DFT results

FeCu2Ga4 [I4/mmm], -3% biaxial strain in the (100) plane by DFT (PBEsol) -> computed bandgap energy 0.00 eV
zinc-blende aluminium antimonide, at 1 GPa by MS-PBEl -> mean atomic volume 29.5 Å^3/atom; vs measured: AlSb (F-43m) at ambient pressure: volume 28.86 Å³/atom (diffraction)